Simulation summary

With LAK, we obtain for trigonal LaHfSbO6 (space group P312) an effective mass of electrons of 0.52 mₑ.
Calculations on trigonal BaBi2Se6 (space group P-31m) with MACE-MPA-0 (machine-learned potential) yield a formation energy of -0.50 eV atom⁻¹.
Calculations on tetragonal BaCoO2 (space group P4/nmm) with r2SCAN meta-GGA (remark: not the ground state) yield a cell volume per atom of 14.9 Å³ per atom. Experimentally, BaCoO2 (P3121) has a volume of 16.62 Å³/atom (diffraction).
With r2SCAN meta-GGA, we obtain for tetragonal HfTaNb2Ni4Si8 (space group I4mm) (AFM, alternating (110) planes) a magnetic moment per atom of 0.00 μB per atom.
With MACE-MPA-0 (machine-learned potential), we obtain for rhombohedral In2Al2P3Sb (space group R3m) (ε_biax = -3% in the (11-20) plane) a strain energy of 17.22 meV/atom and a half-trace of the in-plane stress tensor (compression negative) of -3.661 GPa.
Calculations on BaZrV2O8 (space group P-3m1) with PET-OMat-S (machine-learned potential) yield a G_Hill of 27.08 GPa, a Young's modulus E in the Hill approximation of 71.03 GPa, an elastic stiffness c11 of 119.0 GPa, an elastic stiffness c12 of 60.48 GPa, an elastic stiffness c13 of 34.75 GPa and an elastic stiffness c33 of 84.65 GPa.
Calculations on TiMo3SSe7 (space group Pm) with optB88-vdW yield a density of states N(E) averaged over approximately E_F ± 0.4 eV of 0.408 states/eV per atom.
With r2SCAN meta-GGA, we obtain for trigonal Pt5Ni2Ge4 (space group P3m1) a formation energy of -0.30 eV atom⁻¹.